Calculated properties

Crystal; Space group; System; Method; Remark; Volume [Å³ per atom]; experimental value
alpha-BeO; -; -; PET-MAD-S 1.6 (machine-learned potential); -; 6.8; volume 6.90 Å³/atom (diffraction)
CoAsS; Pca21; -; PET-OMat-S+D3(BJ) (machine-learned potential); -; 14.0; volume 14.49 Å³/atom (diffraction)
PuCs2Cl6; P-3m1, trigonal; -; HISS; -; 33.5; volume 32.26 Å³/atom (diffraction)
Al3AsSb2; I-4m2, tetragonal; -3.6% (001) biaxial strain; GGA-PBEsol; -; 25.9; -
MoTi3; Imma, orthorhombic; -; r2SCAN+D3(BJ)-ATM+SOC; -; 16.3; -
NiB; Cmcm; -; r2SCAN+rVV10+SOC; -; 7.9; volume 8.02 Å³/atom (diffraction)
In3PAs2; P3m1, trigonal; -; PET-MAD-S 1.6 (machine-learned potential); -; 27.5; -
CrTa5; C2/m, monoclinic; -2% [001] uniaxial strain; HSE; -; 17.0; -
In2ZnIr; P63/mmc, hexagonal; -; PET-OMAD-S (machine-learned potential); -; 18.2; -
CuMnF6; R-3, rhombohedral; -; GGA-PBEsol; not the ground state; 11.7; -
In2ScYN4; P4mm, tetragonal; +1% (001) biaxial strain; GGA-PBEsol; -; 12.9; -
CuNiIr; I4mm, tetragonal; under an applied pressure of 7.5 GPa; GGA-PBEsol; -; 11.7; -
ordered Mo1.5W0.5O3; R3, rhombohedral; -; GGA-PBEsol; -; 10.3; -
Ti3Mo3Au2; R32; -; PET-MAD-S 1.6 (machine-learned potential); -; 15.9; -
WTa3; Pm-3n, cubic; -; EAM (force field); -; 18.4; -
Ir3YB2; P6/mmm, hexagonal; -; PET-OMat-S (machine-learned potential); -; 13.6; Ir3YB2 (C2/m): volume 13.18 Å³/atom (diffraction)